DFT results

compound	space group	system	method	V/N [Å³ per atom]	experimental value
trigonal PtSeS	P3m1	-	DFT-r2SCAN	21.6	-
triclinic LiHg₂TiF₆	P-1	-	r²SCAN+U	17.4	-
tetragonal ZrCr₂H₂	I-4	non-spin-polarized	DFT-PBE	10.1	-
K5AlO4	Pmmn	no spin	DFT-r2SCAN	19.0	-
Na2CdO2	Cc	-	DFT-r2SCAN	14.2	-
tetragonal ordered Hg₀.₅Cd₀.₅S	I-42d	-	r²SCAN+rVV10	25.3	-
Nb4O9I2	Imm2	-	DFT-r2SCAN	17.3	-
orthorhombic Co₂TiO₄	Cmmm	-	r²SCAN+U+rVV10	10.8	-
tetragonal Ag₂InTaS₄	I-42m	-	r²SCAN+rVV10	24.2	-
Li2MnCrO4	C2/c	-	DFT-HSE06	8.9	-
hexagonal MnZrF₆	P6₃/mmc	-	r²SCAN+U	17.5	-
monoclinic Y₂Th₂GeTe₅	P2/m	-	r²SCAN+rVV10	34.6	-
orthorhombic GdCrO₃	-	-	r²SCAN+U	11.2	volume 11.13 Å³/atom (diffraction)
hexagonal Ca₃MnN₃	P6₃/m	-	DFT-r2SCAN	15.9	-
Lu3AlO6	P21/c	-	DFT-HSE06	11.5	-
monoclinic MgBe₂H₆	C2	-	r²SCANh	9.4	-